At the WC level, rhombohedral MnBi2S4 (space group R-3m) shows a highest spin magnetic moment among all atomic sites of 4.353 μB.
According to DFT-PBE, a zirconium-for-scandium substitution (ZrSc) in rhombohedral ScAl3O6 (space group R3) (1 in every 4 substituted) (remark: doubtful) has a highest spin magnetic moment among all atomic sites of 0.498 μB.
According to HSE06+D3(BJ)-ATM, SmOCl (space group P4/nmm) has a highest spin magnetic moment among all atomic sites of 4.887 μB.
Experimentally, H2NiO2 (P-3m1) has an ordered moment of 2 μB (beta, brucite type, powder, for Ni, neutron diffraction). According to LDA+U, H2NiO2 (space group P-3m1) has a highest spin magnetic moment among all atomic sites of 1.691 μB.
When MnTiO3 (R3c) is measured, the ordered moment is 3.9 μB (for Mn, at 2 K, by neutron diffraction). At the DFT (r2SCAN) level, LiNbO3-type MnTiO3 shows a highest spin magnetic moment among all atomic sites of 4.416 μB.
According to optB88-vdW, monoclinic Li2CoTiO4 (space group C2/m) has a highest spin magnetic moment among all atomic sites of 2.485 μB.
At the DFT-PBE level, orthorhombic HfVO4 (space group Cmmm) shows a highest spin magnetic moment among all atomic sites of 1.006 μB.
According to DFT-PBEsol, a neutral Ge vacancy (site 5 of 6) in Ge6Si (space group C2/m) (42-atom cell) has a highest spin magnetic moment among all atomic sites of 0.008 μB.
According to HSE03, rock-salt EuS (space group Fm-3m) has a highest spin magnetic moment among all atomic sites of 6.695 μB.
According to RPBE, a neutral interstitial hydrogen atom (H(i)) in wurtzite ZnS ((0001)-oriented, in-plane biaxial strain of -0.5%, supercell size 36 atoms) has a highest spin magnetic moment among all atomic sites of 0.328 μB.
When Mn5O8 (C2/m) is measured, the ordered moment is 3.8 μB (for Mn, 9 K, neutron powder diffraction). According to DFT (r2SCAN), monoclinic Mn5O8 (space group C2/m) (remark: doubtful: this method may have relaxed the cell to another structure than the given one) has a highest spin magnetic moment among all atomic sites of 3.777 μB.
At the DFT-PBE level, orthorhombic CeFeNiSi(001) surface (space group Cmcm) (4.0 Å thick layer) shows a highest spin magnetic moment among all atomic sites of 0.564 μB.
Experiment gives CeB6 (Pm-3m) an ordered moment of 0.7 μB (CaB6 type, for Ce, 1.3 K). At the DFT-PBEsol level, cubic CeB6 (space group Pm-3m) shows a highest spin magnetic moment among all atomic sites of 0.512 μB.
According to DFT-PBEsol, a neutral germanium vacancy (VGe) in a sheet of GeC (simulation box of 32 atoms) (remark: doubtful) has a highest spin magnetic moment among all atomic sites of 0.316 μB.
At the r2SCAN+D4 level, cubic GdLi(110) surface (space group Pm-3m) (5.2 Å thick layer) shows a highest spin magnetic moment among all atomic sites of 7.336 μB.
Experimentally, FeSO4F (C2/c) has an ordered moment of 4.32 μB (for Fe, at 2 K, by neutron diffraction). At the DFT-PBE level, tavorite FeSO4F (space group C2/c) (remark: not the ground state) shows a highest spin magnetic moment among all atomic sites of 4.240 μB.
According to hybrid DFT (HSE06), TiGeSi2C2Sn2 (space group P3m1) has a highest spin magnetic moment among all atomic sites of 1.366 μB.
According to DFT-PBE, monoclinic MnPtS4 (space group P2/m) has a highest spin magnetic moment among all atomic sites of 2.834 μB.
According to DFT-PBEsol, monoclinic Al11GeH36 (space group C2/m) (remark: doubtful) has a highest spin magnetic moment among all atomic sites of 0.082 μB.
According to hybrid DFT (HSE06), hexagonal Tl2VCS (space group P-6m2) has a highest spin magnetic moment among all atomic sites of 1.187 μB.
According to DFT-PBE, tetragonal BiFeO2S (space group P4mm) has a highest spin magnetic moment among all atomic sites of 3.384 μB.
According to DFT-PBE, the (11-20) surface of NaCrSSe (space group R3m) (7.4 Å film) has a highest spin magnetic moment among all atomic sites of 2.743 μB.
According to revPBE, an atomically thin sheet of trigonal CoCl2 (space group P-3m1) (1 ML) has a highest spin magnetic moment among all atomic sites of 2.466 μB.
According to DFT (r2SCAN), the (0001) surface of CoTiO3 (space group R-3) (9.3 Å film) has a highest spin magnetic moment among all atomic sites of 2.529 μB.
At the DFT (LDA) level, a sheet of TiBr3 (space group P-1) (1 layer) shows a highest spin magnetic moment among all atomic sites of 1.059 μB.
According to SCAN, a cadmium-for-aluminum substitution (CdAl) (site 3 of 4) in trigonal Al4Se3S (space group P3m1) (1 in every 16 substituted) has a highest spin magnetic moment among all atomic sites of 0.067 μB.
According to LAK, a germanium-for-aluminum substitution (GeAl) (next to 4 As) in tetragonal Al3As2Sb (space group I-4m2) (1 in every 15 substituted) has a highest spin magnetic moment among all atomic sites of 0.137 μB.
At the DFT-PBEsol level, orthorhombic GdScO3 shows a highest spin magnetic moment among all atomic sites of 6.774 μB.
At the DFT-PBEsol level, BaSrCu4B4O12 (space group I422) (remark: not the ground state) shows a highest spin magnetic moment among all atomic sites of 0.000 μB.
At the DFT (LDA) level, spinel CdCr2Se4 shows a highest spin magnetic moment among all atomic sites of 3.288 μB.
According to AM05, trigonal Ba2CoCuO6 (space group P-3m1) has a highest spin magnetic moment among all atomic sites of 0.697 μB.
At the DFT-PBEsol level, β-MnO2(100) surface (4.5 Å thick layer) (remark: not the ground state) shows a highest spin magnetic moment among all atomic sites of 2.783 μB.